First-principles data

According to revTPSS, L10 PtNi in P4/mmm has an electronic density of states near the Fermi level (within about 0.4 eV) of 1.667 states/eV per atom. At the PBE level, Ga4P2AsSb in #8 shows a compression modulus of 62 GPa. At the LDA level, Ir shows a compression modulus of 402 GPa. Experimentally, Ir (Fm-3m) has a bulk modulus of 370 GPa (polycrystal, 298 K). According to SevenNet-l3i5 (machine-learned potential), TiCu in #194 has an average volume per atom of 14.9 Å³/atom. In experiments on TiCu (P4/mmm), the volume is 14.08 Å³/atom (diffraction). According to PBEsol, Ga2AlAs3 in #115 (+4.5% biaxial strain parallel to (110)) has an average volume per atom of 24.0 Å³/atom. According to PET-OMAD-S (machine-learned potential), ZrSn2PtSe8 in #12 has a compression modulus of 30 GPa. At the rev-vdW-DF2 level, NbWTe4 in #187 ([1-100] axis strained uniaxially by -0.5%) shows an average transverse strain of 0.131 %. According to PBEsol, a nanosheet of Sc2C2IBr (remark: doubtful) has a vacuum work function of 4.86 eV. According to revTPSS, InAgZr2O6 in I-42m (on the lattice of InAgTi2O6) has a computed minimum vertical band gap of 1.723 eV. At the HSE06 level, cubic perovskite AlBiO3 in #221 shows a computed minimum vertical band gap of 2.934 eV. At the LDA level, InGaAlP3 in #9 shows a directionally averaged hole effective mass (harmonic mean) of 0.219 m₀. According to PET-OMAD-S (machine-learned potential), Pb2CGe in P3m1 (remark: without LO-TO splitting) has a highest-frequency Γ mode without LO–TO splitting of 431 cm-1. At the PBE level, LaTiTaO6 in #33 (remark: doubtful) shows a directionally averaged hole effective mass (harmonic mean) of 2.004 m₀. At the PBEsol level, LaLuSi2O7 in #5 shows a me* of 0.51 m₀. At the PBEsol level, ZrC in #186 ((0001)-plane biaxial strain: -3%, cell clamped out of plane) shows a computed band gap of 0.42 eV. At the PET-OMat-S (machine-learned potential) level, LaPbAlNbO6 in #216 shows an average volume per atom of 12.4 Å³/atom.